monoclinic ordered Ta0.5Nb0.5As0.25P0.75 in Cm
functional: HSE06
volume: 16.0 Å³ per atom

tetragonal W5Mo4 in I4/mmm, (100) plane strained biaxially by -2%
functional: r2SCAN
volume: 15.4 Å³ per atom

monoclinic Rb2LaBiTe2S2 in P2/m
functional: PET-OMAD-S (machine-learned potential)
volume: 34.5 Å³ per atom

monoclinic KMgCuS2 in P2/c, at p = 3 GPa
functional: PBEsol
volume: 20.5 Å³ per atom

monoclinic ordered Ga0.25Sc0.25Al0.5N in Cm
functional: PBEsol
volume: 9.3 Å³ per atom

MgAl2TiO6 in R3, -2.4% uniaxial strain along [0001]
functional: HSE06
volume: 9.1 Å³ per atom

Li2O in Fm-3m
functional: r2SCAN+D3(BJ)-ATM
volume: 7.8 Å³ per atom
expt.: volume 8.22 Å³/atom (diffraction)

trigonal CaSn2 in P-3m1
functional: HSE06
volume: 30.5 Å³ per atom

cubic K2LiAlH6 in Fm-3m, (001) plane strained biaxially by -0.8%
functional: WC
volume: 11.4 Å³ per atom

cubic silicon nitride
functional: PET-OMat-S (machine-learned potential)
volume: 8.4 Å³ per atom
expt.: Si3N4 (P63/m): volume 10.40 Å³/atom (295 K, diffraction)

tetragonal ordered BeS0.5Se0.5 in I-42d
functional: r2SCAN
volume: 15.8 Å³ per atom

orthorhombic ZrNi5 in Cmmm, uniaxial [010] strain of +1.6%
functional: HSE06
volume: 12.0 Å³ per atom

monoclinic SrAlSiN3 in P2_1
functional: vdW-DF2
volume: 13.1 Å³ per atom

BaSrZr2O6 in Imm2
functional: r2SCAN
volume: 14.4 Å³ per atom

tetragonal MoMnAl in I4mm
functional: MACE-MPA-0 (machine-learned potential)
volume: 13.6 Å³ per atom

Hf2NbTiN2 in Amm2
functional: PBEsol
volume: 13.9 Å³ per atom